Compound, Space group, Method, Remark, Result, expt.
YAlSi2O7, "C2/m, #12", PBE, -, density ρ 3.809 g/cm³; mean nearest-neighbour distance 1.713 Å; a 10.27 Å; lattice constant b 8.277 Å; c-axis length 6.585 Å; β (conventional cell) 117.8 degrees, -
hexagonal InGaO3, -, PBEsol, -, density ρ 6.671 g/cm³; mean nearest-neighbour distance 1.992 Å; a 3.329 Å; c-axis length 12.06 Å; avg. NN distance at the In site (6 neighbors) 2.192 Å, "a = 3.31, c = 12.039 Å (database record of J. Inorg. Nucl. Chem. 30)"
SiGe5, "P21, #4", PBEsol, -, density ρ 5.432 g/cm³; mean nearest-neighbour distance 2.446 Å; a 5.877 Å; lattice constant b 5.869 Å; c-axis length 6.935 Å; β (conventional cell) 90.19 degrees, -
WReSTe3, P3m1, rev-vdW-DF2, -, density ρ 9.262 g/cm³; mean nearest-neighbour distance 2.621 Å; a 3.484 Å; c-axis length 13.39 Å; avg. NN distance at the Re site (6 neighbors) 2.564 Å, -
ordered Hf0.75Ti0.25Se2, "Pmm2, #25", PBE, -, density ρ 5.628 g/cm³; mean nearest-neighbour distance 2.567 Å; a 3.727 Å; lattice constant b 10.53 Å; c-axis length 9.137 Å; avg. NN distance at the Se site (2 neighbors) 2.604 Å, -
HfSi2N4, "Cc, #9", PBE, -, density ρ 6.321 g/cm³; mean nearest-neighbour distance 1.769 Å; a 6.270 Å; lattice constant b 9.691 Å; c-axis length 5.725 Å; β (conventional cell) 118.6 degrees, -
ZrSi2O6, "C2, #5", PBE, -, density ρ 2.746 g/cm³; mean nearest-neighbour distance 1.669 Å; a 9.981 Å; lattice constant b 5.003 Å; c-axis length 5.898 Å; β (conventional cell) 91.87 degrees, -
cubic perovskite KMnF3, "Pm-3m, #221", PBEsol, not the ground state, density ρ 3.388 g/cm³; mean nearest-neighbour distance 2.273 Å; a 4.199 Å; avg. NN distance at the Mn site (6 neighbors) 2.099 Å, "density = 3.38 g/cm³ (perovskite, X-ray density), a = 4.19 Å"
Sc4CdAs4S, "R3m, #160", PBE, -, density ρ 3.671 g/cm³; mean nearest-neighbour distance 2.600 Å; a 4.309 Å; c-axis length 52.66 Å; avg. NN distance at the Sc site (4 neighbors) 2.633 Å, -
AuPdNi2, "I-4m2, #119", PBEsol, doubtful, density ρ 13.25 g/cm³, -
CuScPCl, "R3m, #160", PBE+D3(BJ), -, density ρ 3.444 g/cm³; mean nearest-neighbour distance 2.371 Å; a 3.775 Å; c-axis length 20.50 Å; avg. NN distance at the P site (4 neighbors) 2.290 Å, -
InB7N8, Imm2, PBE+D3(BJ), -, density ρ 3.106 g/cm³; mean nearest-neighbour distance 1.503 Å; a 2.621 Å; lattice constant b 26.09 Å; c-axis length 4.730 Å; avg. NN distance at the In site (3 neighbors) 1.786 Å, -
Al3SbP2As2, Fmm2, PBE, -, density ρ 3.546 g/cm³; mean nearest-neighbour distance 2.436 Å; a 7.954 Å; lattice constant b 8.706 Å; c-axis length 11.21 Å; avg. NN distance at the Sb site (4 neighbors) 2.754 Å, -
LuCo3Ag2, "P6/mmm, #191", PBEsol, -, density ρ 10.33 g/cm³; mean nearest-neighbour distance 2.570 Å; a 4.926 Å; c-axis length 4.341 Å; avg. NN distance at the Lu site (18 neighbors) 3.137 Å, -
TaReS4, P-6m2, PBE+D3(BJ), -, density ρ 7.663 g/cm³; mean nearest-neighbour distance 2.425 Å; a 3.262 Å; c-axis length 11.65 Å; avg. NN distance at the Re site (6 neighbors) 2.394 Å, -
HfTaCSi, "R3m, #160", PBEsol, -, density ρ 11.49 g/cm³; mean nearest-neighbour distance 2.330 Å; a 3.163 Å; c-axis length 19.99 Å; avg. NN distance at the Ta site (3 neighbors) 2.180 Å, -
YBaCuRuO5, "P4mm, #99", PBEsol, -, density ρ 6.895 g/cm³; mean nearest-neighbour distance 2.092 Å; a 3.901 Å; c-axis length 7.452 Å; avg. NN distance at the Ru site (5 neighbors) 1.963 Å, -
Sr2HfPbO6, I4/m, PBEsol, -, density ρ 7.779 g/cm³; mean nearest-neighbour distance 2.172 Å; a 5.779 Å; c-axis length 8.398 Å; avg. NN distance at the Pb site (6 neighbors) 2.155 Å, -
NbAs, "Fm-3m, #225", LDA, -, density ρ 7.987 g/cm³; mean nearest-neighbour distance 2.594 Å; a 5.187 Å; avg. NN distance at the As site (6 neighbors) 2.594 Å, "NbAs (tetragonal, I41md): density = 7.93 g/cm³"
high-pressure delta-V2O5, -, PBEsol, -, density ρ 4.261 g/cm³; mean nearest-neighbour distance 1.702 Å; a 11.88 Å; lattice constant b 4.642 Å; c-axis length 5.294 Å; β (conventional cell) 103.7 degrees, "a = 11.972, b = 4.702, c = 5.325 Å (powder, X-ray diffraction, on the paper's own axes); V2O5 (orthorhombic, Pmmn): density = 3.35 g/cm³ (theoretical density)"
CsNbF6, "R-3, #148", PBE, -, density ρ 3.453 g/cm³; mean nearest-neighbour distance 2.080 Å; a 8.181 Å; avg. NN distance at the Nb site (6 neighbors) 1.919 Å, "a = 7.866, c = 8.162 Å (diffraction structure determination)"
ordered Sn0.125Si0.875, "Pm, #6", PBE, -, density ρ 2.959 g/cm³; mean nearest-neighbour distance 2.393 Å; a 6.535 Å; lattice constant b 3.947 Å; c-axis length 6.860 Å; β (conventional cell) 90.01 degrees, -
SnWO5, "Pmn21, #31", PBEsol, -, density ρ 6.445 g/cm³; mean nearest-neighbour distance 1.887 Å; a 3.797 Å; lattice constant b 3.859 Å; c-axis length 13.45 Å; avg. NN distance at the Sn site (5 neighbors) 2.020 Å, -
WReS2Se2, "P3m1, #156", PBE+D3(BJ), -, density ρ 8.967 g/cm³; mean nearest-neighbour distance 2.443 Å; a 3.187 Å; c-axis length 12.47 Å; avg. NN distance at the W site (6 neighbors) 2.469 Å, -